With RPBE//r²SCAN+rVV10, we obtain for a full inhibitor layer of aniline (bound by aniline → C6H6N* + ½ H2) on clean molybdenum (110) surface (1.54 nm² periodic slab, molecular surface concentration 2.6 nm⁻²) (remark: r2SCAN+rVV10 missed its lab check on layers' densities and losses) a reaction energy per molecule, averaged over the layer of -0.65 eV and a reaction energy of putting back the most weakly held molecule of -0.08 eV.

Calculations on the gas-phase reaction LuMe3 → LuMe2 + Me with ωB97M-V//PBE0-D3(BJ) (remark: not checked against measurements) yield a bond strength as the dissociation enthalpy at T = 298 K of 282.0 kJ mol⁻¹, a free energy change ΔG for the reaction at 298 K, 1 bar of 240 kJ mol⁻¹, a free energy change ΔG for the reaction at 500 K, 1 bar of 210 kJ mol⁻¹ and a free energy change ΔG for the reaction at 700 K, 1 bar of 180 kJ mol⁻¹.

With RPBE-D3//r²SCAN+rVV10, we obtain for MeOH adsorbed on bare α-Al2O3(0001) (associative (non-dissociative) adsorption at 0.73 nm⁻²) an electronic adsorption energy ΔE$_{ads}$, exothermic negative of -1.37 eV.

Calculations on He$_\text{i}$ migration in CuAl$_{2}$ (I4/mcm) (along the fastest direction [001], He pressure of 1 bar, assuming a dilute solution and no compound formation) with PBEsol + harmonic transition-state theory on rescaled r²SCAN geometries and vibrations (remark: not checked against measurements) yield a log10 P (permeability in atoms/m/s, T = 100 °C) of -23.3, a log10 P (permeability in atoms/m/s, T = 400 °C) of -5.7 and a log10 P (permeability in atoms/m/s, T = 800 °C) of 2.5.

With binary-encounter-Bethe (BEB) theory on Hartree-Fock orbitals with an ωB97M-V threshold, we obtain for gaseous APTES (name: (3-aminopropyl)triethoxysilane) a total electron-impact ionization cross section at the peak of 32.3 Å².

With HSE06 ΔSCF on r²SCAN+rVV10 geometries, we obtain for a surface F atom (bonded to Al; 0.1 Å below the adsorbate-free surface's top heavy atom; one of 2 alike) beside reacted HCl (split into Cl (on Al) and H (on F)) on AlN(0001) surface with three F atoms per four surface Al atoms (adsorbate coverage of 1.00 per nm²) (remark: its lab check passed, but had no case like this; the slab has an unscreened polarization field; the slab's own field lowers the top's lines by roughly 0.55 eV against the substrate's; other products may be lower) a F 1s core-electron binding energy (CEBE) from the adsorbate-free substrate's vacuum level on a scale anchored to one measured line of 690.41 eV.

With scalar-relativistic r²SCAN, we obtain for an isolated pair of neutral Al and Y atoms (lowest electronic state found, classical scattering by the repulsive part of the potential, Al striking Y at rest, by laboratory energy) (remark: not checked against measurements) a nuclear stopping cross section at 130 eV of 181 eV Å², a nuclear stopping cross section at 391 eV of 302 eV Å², a nuclear stopping cross section at 1303 eV of 481 eV Å² and a nuclear stopping cross section at 3910 eV of 672 eV Å².

With ωB97M-V//ωB97X-D3(BJ), we obtain for the gas-phase ion-pair dissociation e⁻ + HfF$_{4}$(C$_{2}$H$_{4}$) → HfF$_{3}$(C$_{2}$H$_{4}$)⁺ + F⁻ + e⁻ (remark: not checked against measurements) a reaction threshold energy from thermochemistry at 0 K of 9.88 eV.

Calculations on the gas-phase addition of BCl$_{3}$ to WOCl$_{4}$ to form W(BCl$_{2}$O)Cl$_{5}$ with PW6B95-D3(BJ)//ωB97X-D3(BJ) (remark: not checked against measurements) yield a TS enthalpy at 298 K relative to separated reactants (singlet pathway, step 2 of 2) of -2.1 kJ mol⁻¹.

With ωB97M-V//PBE0-D3(BJ), we obtain for gaseous Rh(iPr-amd)(CO)2 (iPr-amd: N,N'-diisopropylacetamidinato) a ground-spin-state multiplicity of 1.

With r²SCAN+rVV10, we obtain for Ta(NMe2)5 adsorbed on α-cristobalite SiO2(101) with 2.4 OSiMe3 and 2.4 OH per nm² (associative (non-dissociative) adsorption at 0.61 nm⁻²) (remark: one of several forms of this termination) a nearest nonbonded approach of adsorbate H to surface H of 2.10 Å and a largest change in Ta-N bond length on adsorption of 0.017 Å.

Calculations on a Li-on-Hf substitution in m-HfO$_{2}$ (charge state -3, free-carrier scattering neglected, defect concentration 1×10²⁰ cm⁻³, lattice parameters a < b < c) with r²SCAN + T-matrix and Boltzmann transport (remark: this method missed its lab check on dopants that give free carriers; the defect's scattering is probably a little low; the host's anharmonic force constants fit less well than usual; rough, as an atom is too loosely held to be harmonic) yield a κ$_{ph}$ (∥ a, 300 K) of 9.41 W m-1 K-1, a lattice thermal conductivity along the b axis at 300 K of 10.4 W m-1 K-1 and a lattice thermal conductivity perpendicular to the ab plane at 300 K of 8.19 W m-1 K-1.

With HSE06 ΔSCF on r²SCAN geometries, we obtain for Si on In's site next to interstitial H in bixbyite In2O3 (Ia-3) (charge +2, on the In site with 6 O at 2.13 to 2.23 Å, atom: Si with 4 O at 1.67 to 1.69 Å, part of the defect) (remark: such values missed their lab check; the frozen core may make Si's shifts 10 to 20% too large) a Si 2p core-level binding energy shift relative to substitutional Si on the In site in charge state +1 of -0.12 eV.

Calculations on the reaction Rh(C2H4)2(acac)* → Rh(CH3C(O)CHC(CH2)O)(C2H4)2* + H* on Rh(111) precovered with 23.5 B per nm² (1.57 nm² cell, acac: acetylacetonate) with harmonic transition-state theory on optB88-vdW//rev-vdW-DF2 (remark: the same calculation in rev-vdW-DF2 missed its lab check on clean surfaces' barriers; an adsorbed state may be short-lived; the layer has a lower arrangement that the search missed; the search may have missed a lower arrangement of the layer) yield a 200 °C forward rate constant, log10(k/s⁻¹) of -0.7, a 300 °C forward rate constant, log10(k/s⁻¹) of 1.6 and a 400 °C forward rate constant, log10(k/s⁻¹) of 3.2.

Calculations on Pd$_{5}$Cu$_{5}$B$_{2}$ (F$\bar{4}$3m) with r²SCAN yield an a of 10.516 Å. In the lab, it shows a = 10.527 Å (293 K, diffraction).

Calculations on a F-on-O substitution in ZrSiO$_{4}$ (I4$_{1}$/amd) with r²SCAN with HSE06 band edges + a polaron self-interaction correction (remark: a charge may not be stable; the host's gap may be too narrow; the carriers probably lie mostly on the host's atoms; this method missed its lab check) yield a charge-state transition level (1+/0) referenced to the VBM of 5.28 eV and a charge-state transition level (1+/0) under the CBM of 1.17 eV.